Calculations on Ga2AlAs3 (space group P3m1) with GW (G0W0@PBE) yield a calculated min. direct gap of 1.522 eV.

With r²SCAN, we obtain for Ni2Si (space group I4/mmm) an enthalpy of formation of -0.4 eV per atom. Measurements on Ni2Si (Pnma) find a formation enthalpy of -33.5 kcal/mol (298 K).

With r²SCAN, we obtain for NbW2 (space group I4/mmm) a ρ0λ within the basal plane of 9.131 10⁻¹⁶ Ω m² and a ρλ along the c-axis of 11.20 10⁻¹⁶ Ω m².

Calculations on ordered Ga0.75Al0.25P (space group P-43m) with HSE06@PBE yield a calculated min. direct gap of 2.299 eV.

Calculations on Nb3Os (space group Pm-3n) (on the lattice of Mo3Os) with PBEsol yield an electron-phonon resistivity at 300 K of 18 micro-ohm cm.

With PBE, we obtain for Ta2CSi (space group Pmm2) a V/N of 15 Å^3/atom.

Calculations on defect chalcopyrite HgGa2S4 (space group I-4) with PET-OMAD-S (machine-learned potential) yield a compression modulus of 39 GPa. Experimentally, it has a bulk modulus of 48.4 GPa (powder, high-pressure XRD in methanol-ethanol).

Calculations on Cd2ZnS2Se (space group I-4m2) with PET-MAD-S 1.6 (machine-learned potential) yield an isotropic average of the lattice thermal conductivity tensor at 300 K of 5.812 W/m-K, a lattice thermal conductivity perpendicular to the c axis at 300 K of 6.400 W/m-K and an average lattice thermal conductivity of the isotopically pure crystal at 300 K of 5.955 W/m-K.

With PBE0, we obtain for ordered Sc0.5In0.5N (space group I-42d) a calculated min. direct gap of 4.174 eV.

Calculations on ε-TaN (space group P-62m) (+4.5% shear strain between [11-20] and [1-100]) with r²SCAN yield an electron-phonon resistivity at 300 K of 12 micro-ohm cm. In the lab, unstrained TaN (ε, P-62m) shows a resistivity of 128 μΩ cm.

With PET-OMAD-S (machine-learned potential), we obtain for Cs4I3Br (space group Im-3m) an aggregate shear-wave velocity VS of 1.298 km/s and a ΘD (elastic) of 121.6 K.

Calculations on delta-AuSn (space group P63/mmc) with PBEsol+D3(BJ) yield a V/N of 22 Å^3/atom. When it is measured, the volume is 22.35 Å³/atom (diffraction).

With r²SCAN, we obtain for purple plague (AuAl2) (space group Fm-3m) (+1.6% biaxial strain in the (110) plane) an electron-phonon resistivity at 300 K of 6 micro-ohm cm. As measured, unstrained AuAl2 (face-centred cubic, Fm-3m) has a resistivity of 7.9 μΩ cm.

With PBEsol, we obtain for MoIrCo2 (space group P4/mmm) (on the lattice of TaIrCo2) a magnetic moment per atom of 0.2 Bohr magnetons per atom.

With PBEsol, we obtain for Cd2HgSeTe2 (space group I-4m2) a V/N of 32 Å^3/atom.

With PBEsol, we obtain for NbZr2CN2 (space group P3m1) a compression modulus of 278 GPa.

Calculations on α-MoB2 (at 16 GPa) with PBE yield a near-Fermi-level density of states (DOS, window half-width ≈ 0.2 eV) of 0.471 states/eV per atom and a mean magnitude of the group velocity on the Fermi surface of 6.709 10⁵ m/s.

With PBEsol, we obtain for α-Sc (-1.5% uniaxial strain along [0001]) a mean transverse strain ε_trans of 0.295 %.

Calculations on HfNbSi (space group P3m1) (on the lattice of HfMoSi) with PBEsol yield a mean nearest-neighbor separation of 2.517 Å and an average distance from the Nb site to its 3 nearest neighbors of 2.471 Å.

Calculations on SnO2 (space group I-42d) with r²SCAN yield a mass per unit volume of 3.718 g/cc, a mean nearest-neighbor separation of 1.947 Å, a unit cell dimension a of 5.788 Å, a unit-cell edge length c of 8.038 Å and an average distance from the Sn site to its 4 nearest neighbors of 1.947 Å. In the lab, SnO2 (cassiterite, P42/mnm) shows a density of 6.99 g/cm³ (pure material).

With r²SCAN, we obtain for Nb2TaRu3 (space group P4/mmm) a frequency of the lowest Γ-point optical mode (negative values denote imaginary frequencies) of -109.9 cm^-1.

With PBEsol, we obtain for ordered Na0.25Li0.75H (space group Pm-3m) an enthalpy of formation of -0.3 eV per atom.

Calculations on HfRuPtSi2 (space group I-4m2) with r²SCAN yield a compression modulus of 213 GPa.

With LDA, we obtain for TaSi2 (space group P6222) (on the lattice of CrSi2) a calculated band gap Eg of 0.0 eV.